Simulation summary

* TaWO5 [#38], +3% (100) biaxial strain: PET-OMAD-S (machine-learned potential) volume 14 Å³/atom
* K2ReI6 [Fm-3m]: SevenNet-l3i5 (machine-learned potential) volume 41 Å³/atom; vs measured: K2ReI6 (Pc): volume = 38.75 Å³/atom (295 K, diffraction)